Computed values

Formula  Space group  Theory  Volume [Å3/atom]  measured
C$_2$UW  Pnma, #62  r2SCAN  13  -
O$_3$TiV  R-3, #148  r²SCAN+U  10  -
MnNiS$_2$  P6$_3$mc, #186  r2SCAN  15  -
InOI  Pmmn  r²SCAN+rVV10  24  -
CrGeLiO$_4$  P-4m2, #115  r²SCAN+U  10  -
Cu3Be2Zn  P4/mmm  r2SCAN  11  -
AlI$_4$Na  F222, #22  PBE  91  AlI4Na (Pnma): volume 41.29 Å³/atom (diffraction)
AsCsZn  P6$_3$/mmc, #194  PBE  32  -
HgS$_2$Zn  I-42d, #122  r2SCAN  22  -
BiFeO$_3$  Pcca, #54  r2SCAN  14  BiFeO3 (R3c): volume 12.46 Å³/atom (298 K, diffraction)
Ag$_3$As$_2$K$_3$  R-3m, #166  PBE  29  volume 27.64 Å³/atom (diffraction)
B$_4$CrV  R3m, #160  r2SCAN  8  -
monoclinic beta-FeLiO$_2$  -  r2SCAN  9  -
Cr$_2$MnO$_7$  R-3, #148  r²SCAN+U  17  -
F$_6$Mn$_4$O  P4$_2$/nmc, #137  r2SCAN  12  -
O$_6$Pb$_2$Pt  Pnnm, #58  r2SCAN  15  -
EuMg$_2$Sb$_2$  P-3m1, #164  r2SCAN  30  volume 29.49 Å³/atom (diffraction)
AgClHgS  Pbam, #55  r²SCAN+D3  24  -
O$_2$Re  Fm-3m, #225  PBE  10  O2Re (Pbcn): volume 10.41 Å³/atom (diffraction)
Zr3Os4Si2  P-62m  PBE  17  -
Cd3GaSb3  P-1  r²SCAN+rVV10  30  -
Be$_2$C$_2$SSc$_2$  R-3m, #166  r2SCAN  12  -
CoKNaO$_3$  Cc, #9  r²SCAN+rVV10  16  -
CsO$_4$SiTl  Cc, #9  PBE  19  -